| compound | symmetry | case | method | remark | computed VBM–CBM gap [eV] | experiment |
|---|---|---|---|---|---|---|
| CuPTe3 | P42/mnm | -2.25% biaxial strain in the (001) plane | HSE06 | - | 0.00 | - |
| indium(II) sulfide | P63/mmc | at 8 GPa | DD-r2SCANH | - | 2.05 | InS (orthorhombic, Pnnm) at ambient pressure: band gap 2.07 eV (4.2 K) |
| BaPbSn2O6 | Amm2 | +1% biaxial strain in the (001) plane | HSE06@PBE | - | 2.18 | - |
| Ga8Te5Se3 | Pm | Pm order with 47% unlike pairs | HSE06+D3 | doubtful: the cell may not be fully relaxed | 1.19 | - |
| Ag2SiSe3 | P21/c | - | HSE06 | - | 1.75 | - |
| MgCd2ZnTe4 | R3m | R3m order with 30% unlike pairs | PBEsol | - | 0.85 | - |
| PbVF6 | R-3m | - | revTPSS | - | 0.39 | - |
| Ca2MgCo2 | Immm | on the lattice of Ca2MgRh2 | BEEF-vdW | - | 0.00 | - |
| Fe3PtPdNi7 | Pmmm | - | r2SCAN | - | 0.00 | - |
| CaTcF6 | R-3 | -1% biaxial strain in the (0001) plane | LDA | - | 0.00 | - |
| C10H16N2O2 | P-1 | at 1 GPa | r2SCAN+D4 | - | 3.34 | - |
| KAlSTe | I212121 | on the lattice of AgAlSTe | HSE06 | - | 3.29 | - |
| SnSb3 | R-3m | - | HSE06 | - | 0.00 | - |
| PbSi4C3Ge2 | Imm2 | - | GFN1-xTB (tight binding) | - | 0.00 | - |
| In3Ga4P3As4 | R3m | - | HSE06 | - | 0.72 | - |
| TiCo2IrSi5 | P3m1 | +1% biaxial strain in the (0001) plane | MS-PBEl | - | 0.00 | - |
| C54-titanium disilicide | - | +2.25% shear strain between [100] and [001] | PBEsol+DMFT | - | 0.00 | unstrained TiSi2 (face-centred orthorhombic, Fddd): band gap 0 eV (a metal, no gap) |
| SrPbO2 | P-3m1 | on the lattice of BaSrO2 | DSH | - | 2.35 | - |
| gallium(III) phosphide | R-3m | - | GLLB-SC | - | 1.39 | GaP (zincblende, F-43m): band gap 2.25 eV (300 K) |
| Ti6AgAu | Pm-3 | - | HSE06 | - | 0.00 | - |
| Cs2PbO2 | P-1 | - | HSE06 | - | 2.70 | - |
| Zn7HgSe7Te | P3m1 | -2% uniaxial strain along [0001] | HSE06 | - | 1.27 | - |
| TaCoPt2Al4 | P4/mmm | on the lattice of TaCoNi2Al4 | PBEsol | - | 0.00 | - |
| InGaN2 | R3m | +2.4% shear strain between [11-20] and [1-100] | PBEsol | doubtful: the gap is so narrow that the bands may be crossed or inverted | 0.13 | In0.5Ga0.5N (alloy, wurtzite, P63mc): band gap 1.75 eV (film, 295 K, optical absorption) |